DFT results

Calculations on Ta2NbC3 (Cmcm) with MACE-MPA-0 (machine-learned potential) yield a formation energy of -0.61 eV/atom.
When undoped Hf2SSe3 (alloy, P-3m1) is measured, the band gap is 1.35 eV (300 K, optical absorption edge). With rev-vdW-DF2, we obtain for P substituting for S in Hf2SSe3 (P2/m) (1 in 4) a calculated widest gap near the Fermi level of 0.401 eV and a calculated gap between filled and empty levels of 0.000 eV.
With HSEsol, we obtain for the (010) surface plane of Mo6W3Nb (P21/m) (8.9 Å thick film) a calculated band gap of 0.00 eV.
With HSE06 hybrid DFT, we obtain for the (111) surface plane of vacancy-ordered double perovskite cesium zirconium chloride (12.0 Å thick film) an ionization potential of 7.79 eV.
Calculations on the (100) surface plane of Al5Ni2Nb (I4/mmm) (7.9 Å thick film) with r2SCAN meta-GGA yield a surface energy of 1.86 J/m2.
Calculations on Ti(Au)^× in AuTi3C (Cmcm) (30 atoms/cell) with HSE06 hybrid DFT yield a density of states within about 0.4 eV of the Fermi level of 0.541 states/eV per atom.
With DFT (PBEsol), we obtain for Sc4Pt3Ga (R-3m) a density of states within about 0.2 eV of the Fermi level of 0.625 states/eV per atom, a shear modulus (Hill average) of 38.77 GPa, a Young's modulus (Hill average) of 105.9 GPa, an elastic constant C11 of 200.6 GPa, an elastic constant C12 of 107.3 GPa and an elastic constant C13 of 91.22 GPa.
With DFT (PBEsol), we obtain for AgNa2Cl3 (Immm) a shear modulus (Hill average) of 12.84 GPa, a Young's modulus (Hill average) of 34.21 GPa, a Poisson's ratio (Hill average) of 0.332, a longitudinal speed of sound in a polycrystal of 3.878 km/s and a transverse speed of sound in a polycrystal of 1.946 km/s.
Calculations on SnBa5S6 (C2/m) with DFT (PBEsol) (remark: doubtful) yield an electron effective mass of 0.45 m_e.
With SevenNet-l3i5+D3(BJ) (machine-learned potential), we obtain for CaSr2O3 (P-3m1) a lowest optical phonon at the zone centre (negative if imaginary) of 99.29 cm⁻¹.
Calculations on FeCa4O5 (I4/m) with r2SCAN meta-GGA yield a volume of 12.9 Å³/atom.
With r2SCAN+SOC, we obtain for Pt5In (C2/m) (remark: doubtful: it includes the strain energy of another functional's geometry) a formation energy of -0.24 eV/atom.
Calculations on Au3Mn (Fmmm) with r2SCAN meta-GGA yield a density of states within about 0.4 eV of the Fermi level of 0.291 states/eV per atom and a largest spin moment on one atom of 4.415 μB.
With MVS, we obtain for the (11-20) surface plane of GaAg2AuLa4 (R-3m) (7.9 Å thick film) a work function of 3.08 eV.
Calculations on the (010) surface plane of CuPtLa3 (C2/m) (8.1 Å thick film) with DFT (PBEsol) yield a surface energy of 1.09 J/m2.
Calculations on Nb(Sn) in stannite CZTS (1 in every 4 substituted) with r2SCAN+rVV10 yield a calculated gap between filled and empty levels of 0.000 eV.
Calculations on the (110) surface plane of Pt2HfMgSb2 (I-42d) (4.5 Å thick film) with SCAN+rVV10 yield an electron affinity of 4.10 eV.
Calculations on the (10-10) surface plane of AuPd2Ba (R-3m) (6.7 Å thick film) with r2SCAN meta-GGA yield a work function of 3.22 eV.
Calculations on Pt2Au (I4/mmm) with BEEF-vdW yield a density of states within about 0.2 eV of the Fermi level of 1.275 states/eV per atom and a mean Fermi velocity of 3.469 10⁵ m/s.
Calculations on the (110) surface of YTi2Ru3 (P4/mmm) (8.8 Å film) with BLYP (remark: doubtful) yield a density of states within about 0.2 eV of the Fermi level of 0.902 states/eV per atom.
Calculations on Au6Cu5In (P2/m) with r2SCAN meta-GGA yield a shortest distance between two atoms of 2.644 Å.
Calculations on the (100) surface of Cd4HgSeTe4 (Imm2) (4.5 Å film) with HSEsol yield an ionization potential of 5.92 eV.
With r2SCAN meta-GGA, we obtain for the (10-10) surface plane of OsScGe (P-62m) (6.0 Å thick film) a work function of 4.01 eV.
Calculations on TiMoSe4 (C2/m) with HSE03 yield a density of states within about 0.4 eV of the Fermi level of 0.419 states/eV per atom.
Calculations on Sc7Ge2Te2 (Imm2) with r2SCAN meta-GGA yield a lattice constant a of 4.002 Å, a lattice constant b of 13.87 Å and a lattice constant c of 8.871 Å.
Calculations on orthorhombic BVO with HISS yield a calculated band gap of 4.45 eV.
With MACE-MPA-0 (machine-learned potential), we obtain for Ba5Ta4O15 (P-3m1) a formation energy of -3.17 eV/atom.
With r2SCAN meta-GGA, we obtain for La substituting for Ca (next to 4 Ca and 12 Pd) in BaCa3Pd8 (P3m1) (1 in 9) a lattice constant a of 5.495 Å, a lattice constant c of 9.032 Å, a mean distance from the doped site to its 16 nearest neighbours of 3.256 Å and a change in volume per atom of 0.626 %.
With r2SCAN meta-GGA, we obtain for Cs2CdTe2 (Ibam) a volume of 46.5 Å³/atom.
Calculations on Vac(S)^× (site 4 of 6) in WTa3S6Te2 (P1) (relative to the pure elements, supercell of 24 atoms) with MS-PBEl (remark: doubtful: it includes the strain energy of another functional's geometry) yield a formation energy of 2.90 eV.
Calculations on the (010) surface of Mo2Si3C5 (Imm2) (15.3 Å film) with HSE12s yield a calculated band gap of 0.00 eV.
Calculations on Cu(Ca) in MgCaLi2Cl6 (R3) (1 in every 4 substituted) with r2SCAN meta-GGA yield a net spin moment of the cell of 1 μB and a largest spin moment on one atom of 0.593 μB.